Calculated properties

ZnGa₄As₄S in R3m | GGA-PBEsol | elastic stiffness constant C13: 34.11 GPa | elastic stiffness constant C33: 141.5 GPa | elastic stiffness constant C44: 35.98 GPa | Hill-averaged Poisson ratio: 0.253 | polycrystalline longitudinal elastic wave velocity vl: 4.958 km s⁻¹ | vt (polycrystal): 2.851 km s⁻¹
ScTiP in P4/nmm | GGA-PBEsol | density of electronic states g(E) within roughly 0.2 eV on either side of the Fermi level: 0.927 states/eV per atom | modulus of rigidity (Hill average): 73.47 GPa | modulus of elasticity (Hill average): 185.5 GPa | elastic stiffness constant C11: 184.1 GPa | elastic stiffness constant C12: 111.4 GPa | elastic stiffness constant C13: 80.95 GPa
InGa₂P₂As in I4̄m2 | DFT-LDA | E_f: -0.30 eV per atom
Eu₂Mg₂SiGe in Pmc2₁ | GGA-PBEsol | mean atomic volume: 23.0 A^3/atom
Li2CdSnSe4 in I-42m | DFT-LDA | mean atomic volume: 24.8 A^3/atom [expt.: Li2CdSnSe4 (Pna21): volume 25.80 Å³/atom (293 K, diffraction)]
Ta₆O in C2/m, at 20 GPa | MACE-MPA-0 (machine-learned potential) | mean atomic volume: 15.6 A^3/atom
NiCuZnAl in P4mm | GGA-PBEsol (remark: without LO-TO splitting) | highest phonon wavenumber at q = 0 (without LO–TO splitting): 320 cm^-1
Sr₃CaSe₈ in P2, +2.4% uniaxial strain along [001], other dimensions held | PET-MAD-S 1.6+D3(BJ) (machine-learned potential) | ΔE vs. the undeformed cell: 2.772 meV per atom | uniaxial tensile stress (negative in compression): 1.288 GPa